Calculated properties

Q: What does r2SCAN0 give for RbCs2K2F5 (C2/m, no. 12)?
A: The cell volume per atom is 22.5 Å^3/atom.

Q: What does WC give for BaHBrCl (Pm, no. 6) ((001)-plane biaxial strain: +0.5%)?
A: The cell volume per atom is 25.6 Å^3/atom.

Q: What does AM05 give for AgInGeSe4 (I-4, no. 82)?
A: The cell volume per atom is 26.2 Å^3/atom.

Q: What does DFT-PBEsol give for Sr2Pd (I4/mcm, no. 140)?
A: The cell volume per atom is 32.0 Å^3/atom.

Q: What does SevenNet-0+D3(BJ) (machine-learned potential) give for PNO2F6 (Cmmm, no. 65) (under 1 GPa pressure)?
A: The cell volume per atom is 11.9 Å^3/atom.

Q: What does MACE-MPA-0 (machine-learned potential) give for NaBa2TaO5 (Immm, no. 71)?
A: The cell volume per atom is 18.1 Å^3/atom.

Task: estimate the MACE-MPA-0 (machine-learned potential) result for MoZn5 (Cmmm).
Answer: cell volume per atom 14.4 Å^3/atom

Q: What does DFT-r2SCAN give for MgSiPBi (I2_12_12_1, no. 24)?
A: The cell volume per atom is 26.1 Å^3/atom.

Q: What does DFT-PBEsol give for AgTlSSe (I2_12_12_1, no. 24)?
A: The cell volume per atom is 26.5 Å^3/atom.

Q: What does MEAM (force field) give for wurtzite AlN (P63mc) (+0.5% uniaxial strain along [0001])?
A: The cell volume per atom is 10.5 Å^3/atom.
Experiment gives unstrained AlN (P63mc) a volume of 10.43 Å³/atom (diffraction).

Task: estimate the PET-OMAD-S (machine-learned potential) result for GeSn (Pmma, no. 51).
Answer: cell volume per atom 28.6 Å^3/atom

Task: estimate the DFT-r2SCAN result for NaRhSe2 (R3m, no. 160).
Answer: cell volume per atom 22.3 Å^3/atom